{"compound": "Bi-2212 (Bi2Sr2CaCu2O8)", "space_group": "#139", "system": "at 4.5 GPa", "method": "r²SCAN", "remark": "doubtful", "density of states within about 0.4 eV of the Fermi level [states/eV per atom]": 0.155}
{"compound": "CuAu-I ordered InGaAs2", "method": "GGA-PBEsol", "volume [Å³/atom]": 25}
{"compound": "SiO2 (silicon dioxide)", "space_group": "#33", "system": "(001) in-plane biaxial strain of +1.5%", "method": "vdW-DF2", "hole mass (harmonic mean over directions) [m_e]": 2.748, "energy relative to the unstrained cell [meV/atom]": 1.435, "mean in-plane stress, positive in tension [GPa]": 1.039}
{"compound": "TiSi3O8", "space_group": "#160", "method": "GGA-PBEsol", "hole mass (harmonic mean over directions) [m_e]": 1.496}
{"compound": "Au4In3Sn", "space_group": "#25", "system": "(010) in-plane biaxial strain of +3%", "method": "PET-OMat-S (machine-learned potential)", "volume [Å³/atom]": 22}
{"compound": "WSSe", "system": "isolated sheet", "method": "LDA", "electron effective mass [m_e]": 0.41}
{"compound": "HfTaTiN3", "space_group": "#44", "method": "LDA (VWN)", "density of states within about 0.2 eV of the Fermi level [states/eV per atom]": 0.375}
{"compound": "Ga5InN6", "space_group": "P3m1", "method": "r²SCAN", "hole mass (harmonic mean over directions) [m_e]": 0.602}
{"compound": "Co2PdNi4", "space_group": "#166", "method": "PET-OMat-S (machine-learned potential)", "lowest optical phonon at the zone centre (negative if imaginary) [cm⁻¹]": 60.98}
{"compound": "wurtzite zinc(II) sulfide", "method": "PW91", "remark": "without LO-TO splitting", "highest zone-center phonon [cm-1]": 325, "lab value": "ZnS (F-43m): highest zone-centre phonon 277.5 cm⁻¹ (16 K, Raman scattering)"}
{"compound": "Ti2NbVO8", "space_group": "#12", "method": "GGA-PBE", "density of states within about 0.4 eV of the Fermi level [states/eV per atom]": 0.360, "spin polarisation near the Fermi level [%]": 75.38, "largest spin moment on one atom [μB]": 1.552}
{"compound": "In3GaO6", "space_group": "#148", "method": "HSE06@PBE", "calculated band gap [eV]": 2.6}
{"compound": "MoSnSi", "space_group": "#153", "system": "(0001) in-plane biaxial strain of -3%", "method": "MACE-MPA-0 (machine-learned potential)", "energy relative to the unstrained cell [meV/atom]": 27.24, "mean in-plane stress, positive in tension [GPa]": -10.07}
{"compound": "Tl3Mg", "space_group": "#194", "system": "+1.5% [11-20] uniaxial strain", "method": "r²SCAN", "remark": "doubtful", "density of states within about 0.2 eV of the Fermi level [states/eV per atom]": 0.426}
{"compound": "pyrophanite (manganese(II) titanate)", "method": "GGA-PBEsol", "largest spin moment on one atom [μB]": 4.325, "lab value": "ordered moment 4.55 μB (for Mn, at 4.2 K, by neutron diffraction)"}
{"compound": "Pb6S5Se", "space_group": "#12", "method": "PET-OMat-S (machine-learned potential)", "remark": "without LO-TO splitting", "highest zone-center phonon [cm-1]": 215}
{"compound": "FeB-type titanium monosilicide", "system": "(100) in-plane biaxial strain of -2.4%", "method": "GGA-PBEsol", "density of states within about 0.2 eV of the Fermi level [states/eV per atom]": 0.326}
{"compound": "GdO (gadolinium(II) oxide)", "space_group": "#160", "method": "r²SCAN", "magnetic moment [μB/atom]": 0.0}
{"compound": "ScTlS2", "space_group": "#194", "system": "(10-10) in-plane biaxial strain of -2%", "method": "r²SCAN", "lowest optical phonon at the zone centre (negative if imaginary) [cm⁻¹]": 36.87, "mean electronic relative permittivity": 8.066, "long-wavelength refractive index (mean over directions)": 2.840}
{"compound": "scheelite-type potassium tetraoxotechnetate(VII)", "space_group": "#88", "system": "at 3 GPa", "method": "GGA-PBE", "lowest optical phonon at the zone centre (negative if imaginary) [cm⁻¹]": 73.63}
{"compound": "InGaAlP3", "space_group": "#156", "system": "(11-20) in-plane biaxial strain of +0.75%", "method": "GGA-PBEsol", "remark": "doubtful", "electron effective mass [m_e]": 0.20}
{"compound": "Mg6O5S", "space_group": "#10", "method": "GGA-PBEsol", "electron effective mass [m_e]": 0.31}
{"compound": "Mg4Se3Te", "space_group": "#8", "method": "HSE06@PBE", "calculated band gap [eV]": 2.8}
{"compound": "Cd2SSe", "system": "sheet", "method": "GGA-PBE", "remark": "doubtful", "ionization potential [eV]": 5.1}